compound & symmetry & case & experiment & functional & result \\
\hline
IrGa & Pnma & - & - & GGA-PBEsol & D(E) averaged from about 0.4 eV below to about 0.4 eV above E$_{F}$ 0.601 states/eV per atom; frequency of the highest optical mode at Γ in the computed cell 236.3 cm^-1 \\
Pb3C2Ge & Cm & - & - & HSE & D(E) averaged from about 0.4 eV below to about 0.4 eV above E$_{F}$ 0.123 states/eV per atom \\
LaAuInGa2 & C2 & - & - & HSE & D(E) averaged from about 0.4 eV below to about 0.4 eV above E$_{F}$ 0.245 states/eV per atom \\
MgAgAl & Imma & - & - & r²SCAN & D(E) averaged from about 0.4 eV below to about 0.4 eV above E$_{F}$ 0.243 states/eV per atom; frequency of the highest optical mode at Γ in the computed cell 409.2 cm^-1 \\
TiRu & P4/mmm & - & - & GGA-PBEsol & D(E) averaged from about 0.4 eV below to about 0.4 eV above E$_{F}$ 0.287 states/eV per atom; direction-averaged ω$_{p}$ 4.965 eV; ρ × λ (directional average) 14.56 10⁻¹⁶ Ω m² \\
Sc$_{2}$RuIr & P4/mmm & - & - & OFR2 & D(E) averaged from about 0.4 eV below to about 0.4 eV above E$_{F}$ 0.516 states/eV per atom; mixing enthalpy with respect to Pm$\bar{3}$m ScIr and Pm$\bar{3}$m ScRu -40.60 meV per atom \\
TaGe & Fdd2 & - & - & r2SCAN+SOC & D(E) averaged from about 0.4 eV below to about 0.4 eV above E$_{F}$ 0.749 states/eV per atom \\
rock salt titanium monocarbide & Fm$\bar{3}$m & - & - & DFT-LDA & D(E) averaged from about 0.4 eV below to about 0.4 eV above E$_{F}$ 0.168 states/eV per atom \\
Nb$_{3}$CuAu$_{2}$Zn$_{6}$ & Cmmm & - & - & r²SCAN & D(E) averaged from about 0.4 eV below to about 0.4 eV above E$_{F}$ 0.380 states/eV per atom \\
Cd$_{3}$HgSn$_{4}$S$_{4}$ & Cm & -1% uniaxial strain along [001] & - & r2SCAN-L & D(E) averaged from about 0.4 eV below to about 0.4 eV above E$_{F}$ 0.210 states/eV per atom \\
B$_{3}$P$_{2}$Bi & P3m1 & on the lattice of B3P2Sb & - & DFT-LDA & D(E) averaged from about 0.4 eV below to about 0.4 eV above E$_{F}$ 0.087 states/eV per atom \\
TiRu$_{3}$O$_{8}$ & Immm & - & - & optB88-vdW & D(E) averaged from about 0.4 eV below to about 0.4 eV above E$_{F}$ 0.619 states/eV per atom \\
Hf$_{2}$V$_{3}$NbN$_{6}$ & P$\bar{6}$m2 & - & - & HSE & D(E) averaged from about 0.4 eV below to about 0.4 eV above E$_{F}$ 0.268 states/eV per atom \\
ε-zirconium dihydride & I4/mmm & - & - & OFR2 & D(E) averaged from about 0.4 eV below to about 0.4 eV above E$_{F}$ 0.228 states/eV per atom \\
Cu$_{5}$Ge & P2/m & - & - & HSE & D(E) averaged from about 0.4 eV below to about 0.4 eV above E$_{F}$ 0.228 states/eV per atom \\
Ta$_{4}$W$_{4}$CuRu & Cmmm & - & - & SOGGA11 & D(E) averaged from about 0.4 eV below to about 0.4 eV above E$_{F}$ 0.679 states/eV per atom; mixing enthalpy with respect to I4/mmm Ta$_{2}$W$_{2}$Ru and I4/mmm Ta$_{2}$W$_{2}$Cu 8.090 meV per atom \\
CdSnSe$_{2}$ & C2/m & - & - & mTASK & D(E) averaged from about 0.4 eV below to about 0.4 eV above E$_{F}$ 0.119 states/eV per atom \\
Hf$_{3}$TiIr$_{4}$ & Imm2 & - & - & r²SCAN & D(E) averaged from about 0.4 eV below to about 0.4 eV above E$_{F}$ 0.579 states/eV per atom; frequency of the highest optical mode at Γ in the computed cell 242.4 cm^-1; mixing enthalpy with respect to Cmmm TiIr and Cmmm HfIr 20.92 meV per atom \\
Ti$_{4}$Ta$_{4}$SiGe$_{3}$ & Amm2 & +2.4% biaxial strain in the (100) plane & - & HSE & D(E) averaged from about 0.4 eV below to about 0.4 eV above E$_{F}$ 0.434 states/eV per atom; strain energy E$_{s}$ 23.25 meV per atom; average in-plane stress (σ$_{xx}$ + σ$_{yy}$)/2 (tensile > 0) 8.842 GPa \\
Ca$_{2}$NiAuIn$_{4}$ & Amm2 & - & - & GGA-PBEsol & D(E) averaged from about 0.4 eV below to about 0.4 eV above E$_{F}$ 0.411 states/eV per atom; G$_{VRH}$ 32.72 GPa; isotropic Young's modulus in the Voigt–Reuss–Hill (VRH) scheme 84.17 GPa; frequency of the highest optical mode at Γ in the computed cell 191.8 cm^-1; mixing enthalpy with respect to Cmcm CaNiIn$_{2}$ and Cmcm CaAuIn$_{2}$ 7.446 meV per atom; Poisson's ratio (Voigt–Reuss–Hill average) 0.286 \\
VAu$_{4}$ & C2/m & - & VAu4 (I4/m): ordered moment 1 μB (for V, pulsed-field magnetization) & GGA-PBEsol & D(E) averaged from about 0.4 eV below to about 0.4 eV above E$_{F}$ 0.763 states/eV per atom; largest on-site spin moment 2.022 μ_B \\
half-Heusler HfRuSb & - & - & - & r2SCAN+SOC & D(E) averaged from about 0.4 eV below to about 0.4 eV above E$_{F}$ 0.998 states/eV per atom \\
Sc4TiVNi6 & C2/m & on the lattice of Sc4TiVPd6 & - & r2SCAN+rVV10 & D(E) averaged from about 0.4 eV below to about 0.4 eV above E$_{F}$ 0.899 states/eV per atom \\
Mg$_{2}$TaO$_{3}$ & P$\bar{3}$m1 & - & - & GGA-PBEsol & D(E) averaged from about 0.4 eV below to about 0.4 eV above E$_{F}$ 0.137 states/eV per atom; G$_{VRH}$ 118.0 GPa; isotropic Young's modulus in the Voigt–Reuss–Hill (VRH) scheme 296.9 GPa; frequency of the highest optical mode at Γ in the computed cell 658.8 cm^-1; Poisson's ratio (Voigt–Reuss–Hill average) 0.258; polycrystalline longitudinal sound velocity 6.747 km/s \\